Simulation summary

Q: What does PET-OMAD-S (machine-learned potential) give for triclinic Cd2Hg4Se3S3 (P1)?
A: The cell volume per atom is 27 Å³/atom.

Task: estimate the HISS result for orthorhombic barium lead vanadium oxide Ba2PbV6O18 (C222).
Answer: cell volume per atom 15 Å³/atom

Q: What does r2SCAN-L give for Ba2Ca2As2O (I4/mmm)?
A: The cell volume per atom is 27 Å³/atom.

Q: What does rVV10 give for trigonal Sn2PtS3Se3 (P3m1)?
A: The cell volume per atom is 24 Å³/atom.

Q: What does r2SCAN+D3(BJ) give for BiPTe2IBr (Pm)?
A: The cell volume per atom is 33 Å³/atom.

Q: What does OFR2 give for TiPdS2 (P-6m2)?
A: The cell volume per atom is 18 Å³/atom.

Q: What does PBEsol give for monoclinic WO3 (P21/c) (under uniaxial strain of +1% in the [010] direction)?
A: The cell volume per atom is 14 Å³/atom.
In experiments on unstrained WO3 (P21/c), the volume is 13.22 Å³/atom (diffraction).

Q: What does MS-B86bl give for WC-type TaN ((10-10)-plane biaxial strain: +0.75%)?
A: The cell volume per atom is 11 Å³/atom.
In the lab, unstrained TaN (P-6m2) shows a volume of 10.78 Å³/atom (diffraction).

Task: estimate the PBEsol result for SnSi3Ge4 (Pm).
Answer: cell volume per atom 23 Å³/atom

Q: What does PET-MAD-S 1.6 (machine-learned potential) give for trigonal cesium indium scandium sulfide Cs2InScS4 (P-3m1)?
A: The cell volume per atom is 26 Å³/atom.

Q: What does PET-OMat-S (machine-learned potential) give for Pt2Ni2CuRu3 (Fmmm)?
A: The cell volume per atom is 13 Å³/atom.

Q: What does rigid-ion Morse (force field) give for rhombohedral BaTiO3 (at 10 GPa)?
A: The cell volume per atom is 12 Å³/atom.
As measured, BaTiO3 (R3m) at ambient pressure has a volume of 12.85 Å³/atom (diffraction).

Q: What does r²SCAN give for Mg3ZnTe4 (P-43m)?
A: The cell volume per atom is 32 Å³/atom.

Q: What does HISS give for ScCu3 (Fm-3m)?
A: The cell volume per atom is 14 Å³/atom.

Task: estimate the r2SCAN+rVV10+SOC result for tetragonal titanium copper germanide Ti2CuGe (P4/mmm) ((001)-plane biaxial strain: +1%).
Answer: cell volume per atom 15 Å³/atom

Q: What does HSE06 give for gamma-Ge3N4 (Fd-3m) (under uniaxial strain of +2% in the [001] direction)?
A: The cell volume per atom is 10 Å³/atom.

Q: What does SevenNet-0 (machine-learned potential) give for SbSeO (I4/mmm)?
A: The cell volume per atom is 20 Å³/atom.

Task: estimate the r²SCAN result for ilmenite-type MnNiO3 (R-3) ((0001)-plane biaxial strain: -2%).
Answer: cell volume per atom 9 Å³/atom

Q: What does r²SCAN give for rhombohedral intermetallic YCo2Zn (R3m) (remark: doubtful)?
A: The cell volume per atom is 17 Å³/atom.

Q: What does r2SCAN+SOC give for L10 VRh?
A: The cell volume per atom is 13 Å³/atom.
In experiments on it, the volume is 13.58 Å³/atom (diffraction).

Q: What does PET-OMAD-S (machine-learned potential) give for EuGe2-type CaSi2 (P-3m1)?
A: The cell volume per atom is 21 Å³/atom.
In the lab, it shows a volume of 22.25 Å³/atom (diffraction).

Q: What does PET-MAD-S 1.6 (machine-learned potential) give for trigonal Na3BrF2 (P-3m1)?
A: The cell volume per atom is 16 Å³/atom.

Task: estimate the r²SCAN result for monoclinic barium strontium silicide Ba3Sr5Si16 (Pm).
Answer: cell volume per atom 28 Å³/atom

Q: What does HSE06 give for Ta3In (Pm-3n)?
A: The cell volume per atom is 19 Å³/atom.